{"compound": "tetragonal VIr", "method": "PBEsol", "volume [Å³/atom]": 13.5, "experiment": "volume 13.79 Å³/atom (diffraction)"}
{"compound": "CdCN2", "space_group": "R-3m", "method": "r²SCAN+D3(BJ)", "remark": "doubtful", "hole mass (harmonic mean over directions) [m_e]": 0.722}
{"compound": "Cr2Ir2CoNi", "space_group": "#2", "system": "superlattice period 2 + 2", "method": "r²SCAN", "volume [Å³/atom]": 11.9}
{"compound": "anti-CdI2-type ditantalum carbide", "method": "OFR2", "energy of formation [eV/atom]": -0.68, "experiment": "formation enthalpy -203 kJ/mol, or -0.7013 eV/atom (298 K)"}
{"compound": "TaVIr2", "space_group": "#123", "system": "superlattice period 3 + 3", "method": "PBEsol", "volume [Å³/atom]": 14.6}
{"compound": "MnCu4ZnIn2", "space_group": "#123", "method": "MACE-MPA-0 (machine-learned potential)", "remark": "doubtful: it relaxed to a cell whose proportions differ from the given one's by over 8%", "elastic constant C44 [GPa]": 56.18, "highest zone-centre vibration of the computed cell [cm⁻¹]": 191.4, "Poisson's ratio (Hill average)": 0.378, "longitudinal speed of sound in a polycrystal [km/s]": 4.113, "transverse speed of sound in a polycrystal [km/s]": 1.822, "elastic Debye temperature [K]": 247.7}
{"compound": "BaIrS2", "space_group": "Cmcm", "method": "r²SCAN", "theoretical band gap [eV]": 0.00}
{"compound": "ZrSnSe2S2", "space_group": "C2", "system": "1 + 1 superlattice", "method": "PET-OMat-S (machine-learned potential)", "elastic Debye temperature [K]": 133.7}
{"compound": "Ba2Pt2InSnGe4", "space_group": "P4mm", "system": "2 + 2 superlattice", "method": "r²SCAN", "volume [Å³/atom]": 23.5}
{"compound": "Ca2Co3Pb", "space_group": "#166", "method": "PBEsol+DMFT", "largest lasting moment of a d shell in the paramagnet [μB]": 0.704, "largest instantaneous moment of a d shell [μB]": 1.509, "mass enhancement of the quasiparticles": 2.332}
{"compound": "La2AlFeO6", "space_group": "#225", "system": "superlattice period 1 + 1", "method": "PBEsol", "remark": "doubtful: the run may have ended in a false, metastable or unconverged electronic or spin state", "density [g/cm³]": 6.851, "mean distance to the nearest neighbour [Å]": 2.042, "lattice constant a [Å]": 7.622, "mean distance from Al to its 6 nearest neighbours [Å]": 1.871, "mean distance from Fe to its 6 nearest neighbours [Å]": 1.940}
{"compound": "ZrPdGa", "space_group": "#194", "method": "r²SCAN", "elastic constant C33 [GPa]": 152.9, "elastic constant C44 [GPa]": 37.25, "Poisson's ratio (Hill average)": 0.337, "longitudinal speed of sound in a polycrystal [km/s]": 4.879, "transverse speed of sound in a polycrystal [km/s]": 2.420, "elastic Debye temperature [K]": 314.5}